Within SevenNet-l3i5+D3(BJ) (machine-learned potential), ordered W$_{0.5}$Mo$_{0.5}$Se$_2$ in #11 (-1.2% uniaxial strain along [100]) is found to have an atomic volume of 20.5 Å^3/atom. cubic SrMnO$_3$ was studied in SevenNet-l3i5 (machine-learned potential) (remark: not the ground state), where its bulk modulus B$_0$ equals 94 GPa. In the lab, SrMnO3 (4-layer polytype, P63/mmc) shows a bulk modulus of 115.6 GPa (powder, synchrotron XRD in diamond anvil cell). WC-type NbN (-1.2% biaxial strain in the (10-10) plane) was studied in GGA-PBE, where its lowest optical phonon frequency at Γ (imaginary shown as negative) equals 519.9 cm⁻¹. W$_2$MoO$_9$ in #164 (+0.8% uniaxial strain along [0001]) was studied in GGA-PBE (remark: doubtful: the gap is so narrow that the bands may be inverted), where its average electron effective mass equals 0.21 m_0. PbSrHf$_2$O$_6$ in #123 was studied in MACE-MPA-0 (machine-learned potential) (remark: without LO-TO splitting), where its highest optical phonon frequency at Γ equals 769 cm⁻¹. HfWVC$_3$ in #164 (P-3m1 order with 33% unlike pairs) was studied in GGA-PBE, where its crystal density equals 11.70 g/cm3, its mean nearest-neighbour distance equals 2.175 Å, its lattice constant a equals 3.120 Å and its c-axis length equals 15.12 Å. Within r²SCAN, Nb$_3$WO$_8$ in #65 (at 12 GPa) is found to have a mean density of states in a window of roughly ±0.4 eV centred on E$_F$ of 0.400 states/eV per atom. InAlN2 in P3m1 (-2% biaxial strain in the (10-10) plane) was studied in LDA, where its atomic volume equals 12.4 Å^3/atom. HfTi$_2$ in #12 (+2.4% uniaxial strain along [001], other dimensions held) was studied in GGA-PBE, where its mean density of states in a window of roughly ±0.2 eV centred on E$_F$ equals 1.121 states/eV per atom, its strain-induced change in total energy equals 5.457 meV per atom and its uniaxial stress σ (positive in tension) equals 3.781 GPa. 1T-HfSe$_2$ (at 4 GPa) was studied in B3LYP, where its calculated bandgap equals 1.21 eV. In experiments on HfSe2 (P-3m1) at ambient pressure, the band gap is 1.13 eV. Ca$_2$SnO$_4$ in #55 was studied in WC, where its calculated min. direct gap equals 2.672 eV. When Ca2SnO4 (Pbam) is measured, the band gap is 5.05 eV. Sn$_5$Ge$_7$ in #5 (+1.5% biaxial strain in the (010) plane) was studied in HSE, where its calculated bandgap equals 0.29 eV. Pb2ZnS3 in P3m1 was studied in PW91, where its calculated bandgap equals 0.95 eV. Within MACE-MPA-0 (machine-learned potential), RuCo$_2$Ni in #156 (remark: without LO-TO splitting) is found to have a highest optical phonon frequency at Γ of 250 cm⁻¹. Within GGA-PBE, MoCo$_2$Al in #225 is found to have a magnetic moment per atom of 0.68 μB/atom. Within GGA-PBEsol, Li$_2$SbNbO$_6$ in #38 is found to have an atomic volume of 14.2 Å^3/atom. Within GGA-PBEsol, Sn$_3$S$_2$Se in #164 is found to have a lowest optical phonon frequency at Γ (imaginary shown as negative) of 41.07 cm⁻¹. ordered Hf$_{0.5}$Zr$_{0.5}$O$_2$ in #65 was studied in r²SCAN (remark: doubtful: it includes the strain energy of another functional's geometry), where its ΔE relative to C2/m equals -19.67 meV per atom. Within GFN1-xTB (tight binding), ZrV$_5$CN$_5$ in #156 (-1% biaxial strain in the (0001) plane) (remark: doubtful: it relaxed to a cell whose proportions differ from the given one's by over 8%) is found to have an atomic volume of 9.0 Å^3/atom. LiH in #225 (-3% biaxial strain in the (111) plane, other dimensions held) was studied in GGA-PBE, where its calculated bandgap equals 2.91 eV. NbMoS$_2$Se$_2$ in #156 (-0.8% biaxial strain in the (0001) plane) was studied in GFN1-xTB (tight binding), where its calculated bandgap equals 0.00 eV. Within GGA-PBE, PbSiGe$_2$ in #25 (remark: doubtful) is found to have a mean density of states in a window of roughly ±0.2 eV centred on E$_F$ of 0.096 states/eV per atom. ordered Ga$_{0.2}$Al$_{0.8}$As in #160 (+3.6% biaxial strain in the (0001) plane, other dimensions held) was studied in PET-MAD-S 1.6 (machine-learned potential), where its strain-induced change in total energy equals 29.41 meV per atom and its average in-plane stress (tensile positive) equals 5.298 GPa. Within r²SCAN, cryolite-type Na$_3$NiF$_6$ is found to have a largest on-site spin moment of 2.220 μ_B. trigonal Te was studied in GGA-PBE (remark: doubtful: the gap is so narrow that the bands may be inverted), where its average electron effective mass equals 0.05 m_0. Measurements on it find an electron mass of 0.08 m_e (density-of-states). Nb$_5$Te$_4$ in #87 was studied in r2SCAN+rVV10 (remark: doubtful: it includes the strain energy of another functional's geometry), where its heat of formation equals -0.45 eV/atom. LaN$_3$O$_6$ in #160 was studied in GGA-PBEsol, where its lattice constant a equals 10.32 Å, its c-axis length equals 4.279 Å, its crystal density equals 3.498 g/cm3, its mean nearest-neighbour distance equals 1.381 Å, its shortest center-to-vertex distance in the O coordination polyhedron equals 1.247 Å and its longest O bond length in the first coordination shell equals 1.270 Å. open-framework Si (Si24) (-2.25% biaxial strain in the (001) plane, other dimensions held) was studied in spline MEAM (force field), where its lowest optical phonon frequency at Γ (imaginary shown as negative) equals 55.00 cm⁻¹. BaAu$_2$ in #191 was studied in PBE+D3(BJ), where its atomic volume equals 27.3 Å^3/atom. Experimentally, it has a volume of 27.44 Å³/atom (diffraction). PdCo in #166 was studied in r²SCAN (remark: not the ground state), where its mean density of states in a window of roughly ±0.4 eV centred on E$_F$ equals 1.233 states/eV per atom and its largest on-site spin moment equals 2.094 μ_B. When PdCo (phase not stated) is measured, the ordered moment is 2 μB (for Co, neutron diffraction). Within LDA, ScGe2InTe5 in P3m1 is found to have a DOS at E$_F$ of 0.143 states/eV per atom. A freestanding sheet of AlCl3 (-1% biaxial strain in its plane) was studied in GLLB-SC, where its average electron effective mass equals 1.28 m_0.